In experiments on undoped ZnSiP2 (chalcopyrite, I-42d), the band gap is 2.07 eV. A Pd atom occupying a Zn lattice site (Pd<sub>Zn</sub>) in chalcopyrite ZnSiP<sub>2</sub> [I-42d] (substitution level 1/8) was studied in TASK, where its calculated widest band gap in the vicinity of the Fermi level equals 1.440 eV and its calculated E<sub>gap</sub> (HOMO-LUMO) equals 0.000 eV.
When undoped RbZn2BO3Cl2 (R32) is measured, the optical gap is 6.26 eV (UV absorption). Within r2SCAN+D3(BJ), a Hg atom occupying a B lattice site (Hg<sub>B</sub>) in RbZn<sub>2</sub>BO<sub>3</sub>Cl<sub>2</sub> [R32] (substitution level 1/4) is found to have a calculated widest band gap in the vicinity of the Fermi level of 2.884 eV and a calculated E<sub>gap</sub> (HOMO-LUMO) of 0.746 eV.